Simulation summary

PET-OMat-S+D3(BJ) (machine-learned potential) run on Ga2Cs2TeS3 in P1, No. 1 finished: bulk modulus B = 16 GPa
GGA-PBE run on α-AlLiO2, Al_Li^{×}, 64 atoms per supercell, pure elements as reference finished: formation energy = 6.5 eV
DFT-LDA run on In3Ni2 in P-3m1, No. 164, Sn_In (6-fold site), 1 of 18 replaced (remark: doubtful: it includes the strain energy of another functional's geometry) finished: energy of substitution = 0.1 eV
PET-OMat-S+D3(BJ) (machine-learned potential) run on MgZnSi2As4 in I-4 finished: bulk modulus B = 69 GPa
GGA-PBEsol run on TiSnBa2O6 in Amm2, No. 38, N_O (next to 1 Ti), 1 of 18 replaced finished: net spin magnetisation per cell = 1 Bohr magnetons, largest local spin magnetic moment μ_spin = 0.550 Bohr magnetons
GGA-PBE run on Al3AgTaTi in Amm2, No. 38 finished: V/N = 17 A^3/atom
GGA-PBE run on MoVN2 in P6_3/mmc, No. 194, W_V, 1 of 8 replaced finished: energy of substitution = 1.5 eV
rev-vdW-DF2 run on Mo3WSTe7 in P3m1, No. 156, V_Mo^{×} (site 3 of 3), 36 atoms per supercell, pure elements as reference finished: formation energy = 3.3 eV
GGA-PBE run on Ge in P43212, (001) surface, 8.8 Å film, hydrogen-capped finished: electron affinity (EA) = 3.7 eV
EAM (force field) run on Ag5Mg2 in C2/m, No. 12 finished: bulk modulus B = 81 GPa
DFT-LDA run on Ga3PAsSb(11-20) surface in P3m1, No. 156, 8.0 Å thick layer finished: electron affinity (EA) = 4.3 eV
GGA-PBEsol run on NbPS(001) surface in Immm, No. 71, 11.9 Å thick layer finished: γ_surf = 1.4 J/m2
GGA-PBEsol run on Al2CS(11-20) surface in R3m, No. 160, 6.9 Å thick layer finished: electron affinity (EA) = 3.8 eV
PBE+D3(BJ) run on VSSe in P6_3mc, No. 186, P_S, 1 of 8 replaced finished: density of states within about 0.4 eV of the Fermi energy = 0.645 states/eV per atom
PBEsol+D3(BJ) run on ZnCdSSe(11-20) surface in P3m1, No. 156, 4.1 Å thick layer finished: ionization potential = 6.2 eV
PBE0@PBE run on wurtzite CdTe in P63mc, (11-20) surface, 11.7 Å film finished: electron affinity (EA) = 3.5 eV; vs measured: CdTe (F-43m): electron affinity 4.28 eV
GGA-PBEsol run on Mo2W2NbTa(010) surface in Amm2, No. 38, 6.8 Å thick layer finished: density of states within about 0.2 eV of the Fermi energy = 0.915 states/eV per atom
PBE+D3(BJ) run on Zr2S3Te in P3m1, neutral Zr vacancy (3-fold site), 24-atom cell (remark: doubtful) finished: density of states within about 0.4 eV of the Fermi energy = 0.426 states/eV per atom
GGA-PBEsol run on Re(0001) surface in P6_3/mmc, No. 194, 11.2 Å thick layer finished: γ_surf = 3.3 J/m2
HSE06 hybrid DFT run on BN, two-dimensional (2D) nanosheet finished: calculated energy band gap = 5.6 eV
MEAM (force field) run on Cu3Au-type PtCu3(111) surface, 4.3 Å thick layer finished: γ_surf = 1.4 J/m2
GGA-PBE run on Ni8GeSi3 in Pm, No. 6 finished: lattice constant a = 5.078 Å, unit cell dimension b = 3.751 Å, lattice parameter c = 7.121 Å, calculated density = 7.669 g/cc, avg. NN distance rNN = 2.333 Å, angle β between the conventional lattice vectors a and c = 90.30 degrees
DFT-LDA run on CaSi2 in C2/m, No. 12, Y_Ca, 1 of 12 replaced finished: energy of substitution = -0.3 eV
GGA-PBE run on PdPtSi2 in Pmn2_1, No. 31, Pd_Pt^{×}, 32 atoms/cell finished: mean outward displacement of first-shell atoms from the defect site = -0.004 Å, maximum host-atom displacement Δr_max = 0.049 Å
LDA (VWN) run on WSeTe in R3m, No. 160, two-dimensional (2D) nanosheet, layer number N = 1 finished: calculated direct band gap = 1.467 eV
GGA-PBE run on ZnMgSe2(110) surface in P4/mmm, No. 123, 10.9 Å thick layer finished: γ_surf = 0.2 J/m2
optB88-vdW run on NiPdSi in P31m, No. 157, Ga_Si (next to 3 Ni and 6 Pd), 1 of 9 replaced (remark: doubtful: it includes the strain energy of another functional's geometry) finished: energy of substitution = 0.2 eV
WC run on awaruite (FeNi3) finished: density of states within about 0.2 eV of the Fermi energy = 0.755 states/eV per atom, average Fermi velocity = 3.227 10⁵ m/s, spin polarisation near the Fermi level = -59.33 %, largest local spin magnetic moment μ_spin = 2.891 Bohr magnetons; vs measured: ordered moment 3.1 μB (single crystal, for Fe, 300 K, atomically ordered, neutron scattering)
GGA-PBE run on BiNa, (110) slab, approx. thickness: 7 Å, orientation: {100} (parent cubic basis), substitution: Pb for outermost Na finished: avg. NN distance rNN = 3.445 Å, thickness between the outermost atoms = 5.096 Å, substituent–host NN distance in the slab = 3.451 Å
r²SCAN+rVV10 run on HfTiTe4 in P-3m1 finished: density of states within about 0.4 eV of the Fermi energy = 0.320 states/eV per atom
GGA-PBE run on Nb2S5(100) surface in C2, No. 5, 15.6 Å thick layer finished: avg. NN distance rNN = 2.288 Å, slab thickness between the outermost nuclei = 14.28 Å, smallest interatomic separation = 2.168 Å
BLYP run on ScTaAl2 in Pmn21 finished: density of states within about 0.2 eV of the Fermi energy = 0.656 states/eV per atom